| formula | space group | case | method | remark | volume per atom [Å^3/atom] | measured |
|---|---|---|---|---|---|---|
| double perovskite LiSr2ReO6 | Fm-3m | - | MACE-MPA-0 (machine-learned potential) | - | 12.5 | - |
| C1 Si7 | Cm | - | GFN1-xTB (tight binding) | - | 18.9 | - |
| In4 O4 S1 Se1 | Pmmm | (001) in-plane biaxial strain of -1% | PET-MAD-S 1.6 (machine-learned potential) | - | 17.1 | - |
| tungsten niobium carbide WNbC2 | Pmm2 | - | PET-MAD-S 1.6 (machine-learned potential) | - | 11.1 | - |
| zinc mercury sulfide Zn5HgS6 | P3m1 | - | PET-OMat-S (machine-learned potential) | - | 21.2 | - |
| ordered Sn0.5Si0.5O2 | P63mc | - | r²SCAN+rVV10 | - | 22.1 | - |
| ordered Zr0.5Ti0.5Si | Pmn21 | (001) in-plane biaxial strain of +1.2% | PET-OMat-S (machine-learned potential) | - | 16.7 | - |
| lutetium gallium aluminum oxide LuGa2AlO6 | Cm | - | PBE+D3(BJ) | - | 11.7 | - |
| ordered Cd0.5Hg0.5Te | P3m1 | at 1 gigapascals | MACE-MPA-0+D3(BJ) (machine-learned potential) | - | 34.3 | - |
| ordered In0.5Al0.5P0.5As0.5 | Pmm2 | - | r²SCAN | - | 24.1 | - |
| ordered CrW0.5Mo0.5N2 | Pmm2 | (001) in-plane biaxial strain of +1.5% | GGA-PBEsol | - | 9.3 | - |
| iridium nickel silicide IrNi2Si6 | I4/mmm | - | r²SCAN+rVV10 | - | 13.7 | - |
| Ti-Mo-Ni compound Ti2Mo3Ni | Cm | at 3 gigapascals | GGA-PBE | - | 15.1 | - |
| Ge6 Si1 Sn5 | P3m1 | (11-20) in-plane biaxial strain of +1% | GGA-PBEsol | - | 27.6 | - |
| ThAu2 | P6/mmm | at 1.5 GPa | r²SCAN | - | 22.4 | ThAu2 (P6/mmm) at ambient pressure: volume = 22.06 Å³/atom (diffraction) |
| hafnium zirconium niobium nitride HfZrNbN3 | P3m1 | - | GGA-PBE | - | 11.5 | - |
| vanadium indium oxide VInO3 | R3c | - | GGA-PBE | - | 11.5 | - |
| Al2 N1 P1 | R3m | +1% [1-100] uniaxial strain | r²SCAN | - | 15.1 | - |
| ordered BaZr0.5Ti0.5O3 | P4/mmm | +0.75% [110] uniaxial strain | rigid-ion Morse (force field) | - | 13.9 | - |
| MgZn3O4 | Cm | at 5 GPa | rigid-ion Morse (force field) | - | 11.3 | - |
| Rh-Co-Pd compound RhCoPd2 | C2/m | - | SevenNet-l3i5 (machine-learned potential) | - | 14.3 | - |
| Ag1 Al1 Sb2 Te5 | P3m1 | - | rev-vdW-DF2 | - | 28.8 | - |
| wurtz-stannite AgCd2GaS4 | - | - | PET-MAD-S 1.6 (machine-learned potential) | - | 23.4 | volume = 23.30 Å³/atom (293 K, diffraction) |
| Ge2 Nb1 Si2 Ti3 | Pmmm | -1% [001] uniaxial strain | PET-OMAD-S (machine-learned potential) | - | 15.2 | - |
| yttrium monoaluminate | C2/m | - | MACE-MPA-0+D3(BJ) (machine-learned potential) | - | 11.2 | YAlO3 (P63/mmc): volume = 12.34 Å³/atom (diffraction) |
| indium gallium oxide InGaO3 | R32 | (0001) in-plane biaxial strain of -1% | GGA-PBEsol | - | 11.1 | unstrained InGaO3 (P63/mmc): volume = 11.42 Å³/atom (diffraction) |
| Ni-Cu compound NiCu2 | Immm | - | GGA-PBEsol | - | 11.0 | - |
| BP | P63/mmc | - | GFN1-xTB (tight binding) | doubtful: it relaxed to a cell whose proportions differ from the given one's by over 8% | 10.7 | BP (F-43m): volume = 11.68 Å³/atom (diffraction) |
| ordered Ge1.5Si1.5N4 | Pm | (100) in-plane biaxial strain of +3% | GGA-PBE | - | 12.2 | - |
| PbSnSeTe | P4/mmm | -1.5% uniaxial strain along [100] | r²SCAN | - | 30.9 | - |
| YAl5N6 | P2/m | - | PET-OMAD-S (machine-learned potential) | - | 9.4 | - |
| Ti2AlSe4 | Fd-3m | at 9 GPa | GGA-PBEsol | - | 19.2 | - |